DFT results

Compound; Symmetry; Case; Method; Remark; Result; measured
Hf2S2SeTe; Cm; at 1 GPa; HSE06+D3(BJ); doubtful; theoretical min. direct gap 0.517 eV; -
BSb; P4₂/mnm, #136; [110]–[001] shear strain: +2.4%; SOGGA11-X; -; theoretical min. direct gap 2.949 eV; -
YAuSnS3; Cmcm; -0.75% biaxial strain in the (001) plane; HSE06; -; theoretical min. direct gap 1.440 eV; -
Sn2SeTe; Pmn21; +0.8% uniaxial strain along [100]; HSE06; -; theoretical min. direct gap 1.138 eV; -
cotunnite (PbCl₂); -; [010]–[100] shear strain: +2.25%; HSE06; -; "theoretical min. direct gap 5.045 eV; harmonic average of the effective mass of holes over crystal directions 1.686 m_0"; PbCl2 (Pnma): band gap 4.86 eV (probably a direct gap, at an unstated temperature, from optical spectra, on microcrystals embedded in NaCl)
Pb3SeSI2; Cm; -; r²SCAN; -; theoretical min. direct gap 1.697 eV; -
BaSr₃SeTe₃; Amm2, #38; under biaxial strain of +1% in the (010) plane; HSE06; -; "theoretical min. direct gap 2.504 eV; harmonic average of the effective mass of holes over crystal directions 0.421 m_0; ΔE vs. the undeformed cell 1.947 meV atom⁻¹; average in-plane stress (σxx + σyy)/2 (tensile > 0) 0.840 GPa"; -
CaGeF₆; P3̄1c, #163; -; r²SCAN; -; theoretical min. direct gap 7.295 eV; -
CaBiSe₂Br; C2/m, #12; under biaxial strain of -1.5% in the (001) plane; HSE06; -; theoretical min. direct gap 2.667 eV; -
NaCuSe; Cmme; -2% biaxial strain in the (001) plane; DD-r²SCANH; -; "theoretical min. direct gap 3.704 eV; median optical transition energy 6.715 eV"; -
InGa₇Se₅S₃; P3m1, #156; -; HSE12s; -; theoretical min. direct gap 2.031 eV; -
TiZr₃S₆Se₂; R3̄m, #166; -; HSE06; -; theoretical min. direct gap 0.555 eV; -
HgZn₅Te₆; P3m1, #156; -; LDA; -; theoretical min. direct gap 0.429 eV; -
Sc₅InN₆; P4/mmm, #123; -; HSEsol; -; theoretical min. direct gap 1.087 eV; -
Ba₃WO₆; Fm3̄m, #225; external pressure of 10 GPa; GGA-PBEsol; -; theoretical min. direct gap 2.530 eV; -
Hf₃ZrO₈; Amm2, #38; under biaxial strain of +1% in the (001) plane; GW (G₀W₀@HSE06); -; theoretical min. direct gap 6.481 eV; -
BaSrZn₂Cl₈; I4̄, #82; -; DD-r²SCANH; -; "theoretical min. direct gap 7.664 eV; median optical transition energy 12.69 eV"; -
PbSnO₃; I4/mcm, #140; -; HSE06; -; theoretical min. direct gap 3.670 eV; PbSnO3 (Fd-3m): band gap 2.8 eV (powder, UV-vis diffuse reflectance)
MoO3-II; P21/m; +1.5% uniaxial strain along [100]; M08-SO; -; theoretical min. direct gap 7.643 eV; MoO3 (orthorhombic alpha-MoO3, Pnma): smallest direct gap 3.2 eV (nanostructure, diffuse reflectance spectroscopy)
MgAgCl₃; R3̄, #148; -; AK13; -; theoretical min. direct gap 5.020 eV; -
elpasolite Cs₂KGaF₆; -; +3% strain along the [001] axis, no transverse cell relaxation; r²SCAN; -; theoretical min. direct gap 7.122 eV; -
Mg₂Al₃GaTe₈; C2, #5; -; GGA-PBEsol; -; theoretical min. direct gap 1.681 eV; -
BaZnBiH; P3m1; -; HSEsol; -; theoretical min. direct gap 1.061 eV; -
ZnBiAsO5; P-1; -; r²SCAN; -; theoretical min. direct gap 3.945 eV; -